First-principles data

| formula | symmetry | case | theory | remark | electron affinity (EA) [eV] | experiment |
|---|---|---|---|---|---|---|
| BiSb3S3Te3 | - | 2D sheet | WC | doubtful | 4.8 | - |
| TiO2(10-11) slab | P3121, No. 152 | 7.8 Å film | DFT (PBE) | - | 4.5 | TiO2 (rutile, P42/mnm): electron affinity = 3.9 eV (approximate) |
| Mg2SSe(11-20) slab | P3m1, No. 156 | 6.2 Å film | PW91 | - | 3.2 | - |
| epsilon-InSe | - | 2D sheet, 3 layers | HSE06 hybrid DFT | - | 4.4 | InSe (layered, R3m): electron affinity = 4.45 eV (few layers) |
| CsCl | - | (110) slab, about 8 Å thick, with Rb for the outermost Cs | DFT-LDA | - | 1.7 | - |
| rutile GeO2(110) slab | - | 15.7 Å film | DFT (PBEsol) | - | 6.4 | - |
| wurtzite MgTe(10-10) slab | P63mc, No. 186 | 12.0 Å film | DFT (PBEsol) | - | 3.6 | - |
| wurtzite CdTe | P63mc | (10-10) surface, 3.9 Å film | HSE06@PBE | - | 3.1 | CdTe (cubic, F-43m): electron affinity = 4.28 eV |
| TiSiC2(11-20) slab | P3m1, No. 156 | 6.5 Å film | DFT (PBE) | - | 3.4 | - |
| SnGeO4(110) slab | I41md, No. 109 | 9.4 Å film | DFT-LDA | - | 6.9 | - |
| PbSnS3 | - | 2D sheet | SCAN | doubtful | 6.6 | - |
| Ga3AlN4 | P3m1 | (11-20) surface, 4.7 Å film | DFT (PBEsol) | - | 4.1 | - |
| xenotime-type ScPO4(110) slab | - | 7.0 Å film | RPBE | - | 3.4 | - |
| epsilon-FeSi(001) slab | - | 4.5 Å film | HSEsol | doubtful | 4.1 | - |
| ilmenite-type MgSnO3(0001) slab | R-3, No. 148 | 9.5 Å film | DFT (PBE) | - | 3.2 | - |
| altaite (PbTe) | - | (001) surface plane, 9.6 Å film | DFT-LDA | - | 3.9 | PbTe (Fm-3m): electron affinity = 4.6 eV (photoemission) |
| ferroelectric LiNbO3(11-20) slab | - | 5.1 Å film | DFT-LDA | - | 3.4 | LiNbO3 (R3c): electron affinity = 1.5 eV |
| Zn2SSe(10-10) slab | P63mc, No. 186 | 6.7 Å film | PBE0@PBE | - | 3.1 | - |
| Ga6Te2SSe3 | - | 2D sheet | DFT (PBE) | doubtful | 3.8 | - |
| ZnGa2S4 | - | (101) slab, about 9 Å thick (on the ordered crystal's own axes) | DFT (PBE) | - | 4.2 | - |
| BP | P63/mmc, No. 194 | 2D sheet, 2 layers | DFT (PBE) | - | 4.7 | - |
| CuGaSTe | R3m | (11-20) surface, 4.0 Å film | DFT (PBEsol) | - | 3.7 | - |
| SrLaGaO4(100) slab | I4mm, No. 107 | 3.8 Å film | DFT (PBE) | - | 1.3 | - |
| InAlN2(11-20) slab | P3m1, No. 156 | 6.6 Å film | HSE06@PBE | - | 4.2 | - |